r2SCAN run on Ba6Ru2NH12F (P4/mnc) finished: atomic volume = 15 Å³/atom
r2SCAN run on Y4C5 (Pbam) finished: atomic volume = 16 Å³/atom
r2SCAN run on SiSeS (I-42d) finished: atomic volume = 49 Å³/atom
HSE06 run on CdInPS (R3m), spin-unpolarized finished: atomic volume = 26 Å³/atom
PBE0 run on Cs2MgHfO4 (I-4) finished: atomic volume = 20 Å³/atom
LDA run on NiIr2O6 (P42/mnm) finished: atomic volume = 10 Å³/atom
r2SCAN+rVV10 run on LiSiSe (P-3m1) finished: atomic volume = 20 Å³/atom
r2SCAN+D4 run on Zr4N4SCl2 (R-3m) finished: atomic volume = 16 Å³/atom
r2SCAN run on W3O8 (Pbam) finished: atomic volume = 13 Å³/atom
r2SCAN run on PbTi2SnO6 (R3m) finished: atomic volume = 13 Å³/atom
r2SCAN run on Sc3Se4 (C2/m) finished: atomic volume = 23 Å³/atom
r2SCAN run on orthorhombic SrHfO3 (Pnma) finished: atomic volume = 14 Å³/atom
r2SCAN run on CaGe2 (P-3m1) finished: atomic volume = 23 Å³/atom
r2SCAN run on Sc6O5N (C2/m) finished: atomic volume = 11 Å³/atom
r2SCAN run on ordered AgIn0.5Al0.5Se2 (I-4) finished: atomic volume = 26 Å³/atom
r2SCAN run on GaGe2Si4As (R3m) finished: atomic volume = 21 Å³/atom
HSE06 run on MgS (F-43m) finished: atomic volume = 23 Å³/atom; vs observed: MgS (Fm-3m): volume 17.61 Å³/atom (diffraction)
r2SCAN run on CaOs3PtSb12 (R-3) finished: atomic volume = 24 Å³/atom
r2SCAN+rVV10 run on CsInO2 (I-42d) finished: atomic volume = 21 Å³/atom
r2SCAN+rVV10 run on KAl(CN2)2 (Pnma) finished: atomic volume = 16 Å³/atom
r2SCAN run on filled skutterudite LaRu4P12 finished: atomic volume = 16 Å³/atom
r2SCAN+rVV10 run on Cu4Mn13Al11Te32 (P-4) finished: atomic volume = 30 Å³/atom
r2SCAN run on Nb6Mo3PtIn2 (P42/mmc) finished: atomic volume = 17 Å³/atom
PBEsol run on MgIn8Pb2 (I4/mmm) finished: atomic volume = 26 Å³/atom
PBEsol run on Ac2O3 (C2/m) finished: atomic volume = 18 Å³/atom; vs observed: Ac2O3 (P-3m1): volume 18.16 Å³/atom (diffraction)
r2SCAN run on UNbO5 (Pbcm) finished: atomic volume = 14 Å³/atom
r2SCAN run on Mg2PtGa (F-43m) finished: atomic volume = 16 Å³/atom
r2SCAN+rVV10 run on Ca2YTe3 (P4/nmm) finished: atomic volume = 31 Å³/atom
r2SCAN run on Cu2WTe4 (I-42m) finished: atomic volume = 29 Å³/atom
LDA run on Sc6Ti2O13 (Amm2) finished: atomic volume = 12 Å³/atom
r2SCAN run on Mg2ZnBN3 (P63/mmc) finished: atomic volume = 12 Å³/atom
HSE06 run on Ca2Be3N3F (Cmce) finished: atomic volume = 11 Å³/atom